First-principles data

When an ordered Rb2S0.5Se0.5(101) slab (P4/mmm, tetragonal) (13.5 Å thick) is calculated with HSE06, the calculated minimum direct band gap is 2.538 eV.

We ran HSE03+SOC on the (001) surface of Sc2GeTe4 (P-1) (19.2 Å film) and found that its calculated minimum direct band gap is 0.773 eV.

When the (001) surface of In2HfO5 (Cmcm) (16.1 Å film) is calculated with HSE06, the calculated minimum direct band gap is 3.628 eV.

We ran PBEsol on Bi2OSF2 (Pmc21, orthorhombic) and found that its calculated minimum direct band gap is 2.404 eV.

We ran GLLB-SC on a Zn2HgS3(010) slab (Fdd2, orthorhombic) (17.6 Å thick) and found that its calculated minimum direct band gap is 2.497 eV.

When the (110) surface of K4AgCl5 (I4) (13.5 Å film) is calculated with PBEsol, the calculated minimum direct band gap is 3.227 eV.

When a HfLa2CaO6(010) slab (P21/c, monoclinic) (9.0 Å thick) is calculated with HSE06, the calculated minimum direct band gap is 4.549 eV.

We ran HSE06 on Ag2InBS4 (I-4) and found that its calculated minimum direct band gap is 2.409 eV and its hole effective mass mh* harmonically averaged over directions is 0.760 m_e.

We ran mBEEF on the (001) surface of KLiCu2Cl4 (I222) (4.0 Å film) (remark: doubtful: the result may owe much to the strain of another method's geometry) and found that its calculated minimum direct band gap is 3.132 eV.

When the (11-20) surface plane of KICl2 (potassium dichloroiodate(I)) (P63/mmc, hexagonal) (5.0 Å thick) is calculated with PBEsol, the calculated minimum direct band gap is 2.447 eV.

When Cs2GeCl4Br2 (I4/mmm, tetragonal) is calculated with HSE06, the calculated minimum direct band gap is 3.033 eV.

We ran HSE06 on an Ac2MgO4(100) slab (I4/mmm, tetragonal) (3.9 Å thick) and found that its calculated minimum direct band gap is 3.700 eV.

When a free-standing 2D crystal of SnBr2 (stannous bromide) (P-3m1, trigonal) (1L) is calculated with MS-PBEl, the calculated minimum direct band gap is 2.955 eV. Measurements on bulk SnBr2 (Pnma) find a band gap of 3.4 eV (powder, 300 K, diffuse reflectance).

When an In2AgPSe2(100) slab (I-4m2, tetragonal) (8.4 Å thick) is calculated with HSE06, the calculated minimum direct band gap is 0.578 eV.

We ran HSE06 on Al5P4Sb (Cm) and found that its calculated minimum direct band gap is 1.403 eV.

We ran N12-SX on NbIrCuAl (F-43m) and found that its calculated minimum direct band gap is 1.701 eV.

We ran HSE06 on the (010) surface of InAl3P3As (Cm) (7.9 Å film) and found that its calculated minimum direct band gap is 2.295 eV.

When a Co2SrN2(100) slab (I4/mcm, tetragonal) (6.0 Å thick) is calculated with HISS, the calculated minimum direct band gap is 1.035 eV.

When MoWZrS6 (Cm, monoclinic) is calculated with r2SCAN+rVV10, the calculated minimum direct band gap is 0.447 eV.

We ran HISS on the (100) surface of Zn2SiF8 (C2/m) (8.7 Å film) and found that its calculated minimum direct band gap is 7.673 eV.

When an ordered Mg0.2Cd0.8Se(100) slab (I-4, tetragonal) (19.1 Å thick) is calculated with r2SCAN+D3(BJ), the calculated minimum direct band gap is 0.964 eV.

When a TlPS3(110) slab (Immm, orthorhombic) (20.5 Å thick) is calculated with HISS (remark: doubtful: the k-points may have missed a band edge, or a crossing of bands), the calculated minimum direct band gap is 3.390 eV.

When an Y4N2S2Se(010) slab (C2/m, monoclinic) (3.8 Å thick) is calculated with HISS, the calculated minimum direct band gap is 3.495 eV.

We ran HSE06 on an IrKS2(11-20) slab (P-3m1, trigonal) (7.3 Å thick) and found that its calculated minimum direct band gap is 1.504 eV.

We ran HISS on a ScRbS2(11-20) slab (R-3m, rhombohedral) (7.6 Å thick) and found that its calculated minimum direct band gap is 3.714 eV.

When the (010) surface plane of LaAlO3 (lanthanum aluminum oxide) (C2/c, monoclinic) (9.8 Å thick) is calculated with HSE06, the calculated minimum direct band gap is 4.286 eV. When bulk LaAlO3 (perovskite, R-3c) is measured, the band gap is 5.6 eV.

When Cs5AuAs2 (R-3m) is calculated with HSE06, the calculated minimum direct band gap is 1.760 eV and the hole effective mass mh* harmonically averaged over directions is 0.772 m_e.

We ran HSE12 on an In3BiSe6(010) slab (P21/m, monoclinic) (6.2 Å thick) and found that its calculated minimum direct band gap is 1.600 eV.

We ran PBEsol on a CuLaCaTe3(010) slab (P21/m, monoclinic) (4.3 Å thick) and found that its calculated minimum direct band gap is 1.790 eV.

We ran PBEsol on an Ag3AsSe4(100) slab (Pmn21, orthorhombic) (11.9 Å thick) and found that its calculated minimum direct band gap is 0.359 eV.

When YSc4AlN6 (C2/m) is calculated with mTASK (remark: doubtful: the cell's symmetry or starting geometry may have kept it from a lower structure), the calculated minimum direct band gap is 1.258 eV.

We ran HSE06+D3 on a sheet of Sn5S6Se4 (C2/m) (2 layers) and found that its calculated minimum direct band gap is 1.856 eV. Measurements on bulk SnS1.2Se0.8 (alloy, P-3m1) find an optical gap of 1.71 eV (300 K, piezoreflectance).